With MS1, we obtain for La2O2Se in I4/mmm (-0.5% biaxial strain in the (001) plane) an average volume per atom of 20.6 Å^3/atom. Measurements on unstrained La2O2Se (P-3m1) find a volume of 20.44 Å³/atom (diffraction).

Calculations on Pt2CuAl in P4/mmm, no. 123 with r2SCAN yield a calculated density of 14.51 g/cc, a ⟨dNN⟩ of 2.644 Å, a unit-cell edge length a of 3.966 Å, a c of 3.497 Å and a mean distance between the copper site and the 12 closest atoms of 2.697 Å.

Calculations on Hf3VN4 in P-6m2, no. 187 with MACE-MPA-0 (machine-learned potential) yield a lowest zone-centre optic mode frequency (negative when imaginary) of 75.81 cm-1.

Calculations on Mg2Si in P4/nmm, no. 129 with PBEsol yield a DOS near EF (about ±0.2 eV) of 0.286 states/eV per atom, a VRH shear modulus G of 32.63 GPa, an aggregate Young's modulus Y (VRH) of 82.04 GPa, a c11 of 92.28 GPa, a c12 of 34.52 GPa and a c13 of 29.98 GPa. Experiment gives Mg2Si (Fm-3m) a shear modulus of 47.6 GPa (single crystal, isotropic average of measured single-crystal elastic constants). Experiment gives Mg2Si (antifluorite, Fm-3m) a Young's modulus of 120 GPa.

With MEAM (force field), we obtain for MoPt in Pmma (+1% uniaxial strain along [001], other dimensions held) a strain energy Es of 1.604 meV/atom and an applied uniaxial stress (σ > 0 for tension) of 3.381 GPa.

Calculations on Al2STeSe in Cc with r2SCAN yield a ΔHf of -0.91 eV atom⁻¹.

Calculations on SrZn2O3 in Cmmm, no. 65 with PBEsol yield a ΔHf of -1.72 eV atom⁻¹.

With PBEsol, we obtain for Sb4AlNAs4 in I-4, no. 82 (uniaxially strained by -0.5% along [110]) an average volume per atom of 23.6 Å^3/atom.

With r2SCAN+rVV10, we obtain for CaMgK2I6 in Pm, no. 6 an electron effective mass of 0.41 mₑ.

With r2SCAN, we obtain for CdSnSSe in P-6m2, no. 187 (remark: doubtful: the gap is so narrow that the bands may be inverted) an electron effective mass of 0.10 mₑ.

Calculations on MgZnCdSe2Te in Cm with SCAN+rVV10 yield a calculated band gap of 0.97 eV.

With LDA, we obtain for AlGaTe3 in Cc, no. 9 a transverse wave speed cT in a polycrystalline solid of 1.915 km s⁻¹ and an elastic-constant Debye temperature TD of 202.8 K.